* Sn (#206): r²SCAN ρ 6.128 g cm⁻³, mean nearest-neighbour (NN) spacing 2.839 Å, lattice parameter a 8.014 Å, average of the 4 shortest interatomic distances from the Sn site 2.869 Å [measured: Sn (phase not stated): density 7.3 g/cm³ (293 K, higher of two allotrope values)]
* cinnabar-type HgSe: LDA Voigt–Reuss–Hill shear modulus 19.13 GPa, E_Hill 50.11 GPa, Poisson's ratio (Voigt–Reuss–Hill average) 0.310 [measured: HgSe (F-43m): shear modulus 14.8 GPa (isotropic average of measured elastic constants), Poisson's ratio 0.361 (isotropic average of measured elastic constants)]
* TaNb3O8 (P2/m): SevenNet-0 (machine-learned potential) (remark: without LO-TO splitting) maximum zone-center phonon frequency (no LO-TO splitting) 600 cm⁻¹
* WMo3N4 (P2/m): PBE (remark: doubtful: the cells may differ in a second way, such as a distortion that only some of them made, so their differences needn't come from the stated change) DOS within ~0.4 eV of E_F 0.474 states/eV per atom, relative energy E_rel (reference: P63mc ordering) 11.00 meV atom⁻¹
* GeNiSi (#216): PBE ρ 6.000 g cm⁻³, mean nearest-neighbour (NN) spacing 2.429 Å, lattice parameter a 5.609 Å, average of the 4 shortest interatomic distances from the Ge site 2.429 Å
* GeSn2N4 (#6): PBEsol formation energy from the elements 0.14 eV/atom
* CoNi3 (#166), +1.5% (0001) biaxial strain: PET-OMat-S (machine-learned potential) volume per atom 11.0 Å^3/atom
* HfSn5N8 (I-4): LAK electron band mass 0.17 m₀
* TaRu3 (Pm-3m): LDA volume per atom 14.0 Å^3/atom
* ordered Ba0.5Sr0.5HfO3 (#225): PBE0@PBE computed band gap 6.17 eV
* TiAg3Al8 (#21): PET-OMat-S (machine-learned potential) formation energy from the elements 0.06 eV/atom
* ordered In0.375Ga0.5Al0.125Se (#156), uniaxial strain ε = -1% along [1-100]: PBE+D3(BJ) lattice parameter a 3.832 Å, unit cell dimension c 32.58 Å, ρ 5.106 g cm⁻³, mean nearest-neighbour (NN) spacing 2.532 Å, shortest Al–neighbor distance in the first coordination shell 2.475 Å, longest Al bond length in the first coordination shell 2.486 Å
* InGa2PSb2 (#119): PBEsol bulk modulus B 55 GPa
* Ta2O5 (#59): r²SCAN electron band mass 0.48 m₀
* BiSbSeTe2, 2D form: r²SCAN CBM depth below vacuum 4.30 eV
* Li2MnCr3O8 (#186): MACE-MPA-0 (machine-learned potential) volume per atom 10.0 Å^3/atom
* BiSbSe2Te, 2D form: r2SCAN+rVV10 CBM depth below vacuum 4.69 eV
* ordered Ga0.5Al0.5N (#156), +0.75% (0001) biaxial strain: PW91 volume per atom 11.5 Å^3/atom
* W3MoO12 (P4): PBE0@PBE computed lowest direct band-gap energy E_dir 2.691 eV
* LiNiO6Br (#149): HSEsol computed band gap 2.71 eV
* rock-salt CrN (Fm-3m): PBE (remark: not the ground state) Debye temperature (elastic) 658.5 K
* PdPtTe2 (#164), under 3 GPa: PBEsol volume per atom 21.0 Å^3/atom
* Mo2S3Te (P3m1): HSE06@PBE computed lowest direct band-gap energy E_dir 1.511 eV
* Nb2WMoS6Se2, sheet, -0.75% biaxial strain in its plane: LDA (remark: doubtful) workfunction 6.04 eV
* MnPtPdNi (#47): PBEsol DOS within ~0.2 eV of E_F 0.953 states/eV per atom, average band velocity magnitude at E_F 3.166 10⁵ m/s, spin polarization around the Fermi energy 7.82 %, largest on-site spin moment 3.493 μ_B
* PtSe (#225): PBE volume per atom 18.7 Å^3/atom
* Ge2In2O5 (P-3m1): rev-vdW-DF2 volume per atom 13.6 Å^3/atom
* argutite (GeO2): SevenNet-0+D3(BJ) (machine-learned potential) formation energy from the elements -1.76 eV/atom [measured: formation enthalpy -138.7 kcal/mol (tetragonal, 298 K)]
* ScGaAlN3 (Imm2): PET-MAD-S 1.6 (machine-learned potential) Voigt–Reuss–Hill shear modulus 145.8 GPa, E_Hill 361.4 GPa, Poisson's ratio (Voigt–Reuss–Hill average) 0.239, polycrystalline longitudinal sound velocity 8.999 km s⁻¹, isotropic aggregate V_S 5.269 km s⁻¹, Debye temperature (elastic) 816.2 K
* CaCuTiO4 (#107): SevenNet-0 (machine-learned potential) formation energy from the elements -2.13 eV/atom
* Cu2SnS3 (#8), uniaxial strain ε = -2% along [100]: SevenNet-l3i5 (machine-learned potential) volume per atom 20.5 Å^3/atom [measured: unstrained Cu2SnS3 (Cc): volume 20.06 Å³/atom (293 K, diffraction)]
* Cs2Ni2Cl3I3 (Cm), spins alternating (001) planes: r²SCAN computed lowest direct band-gap energy E_dir 1.812 eV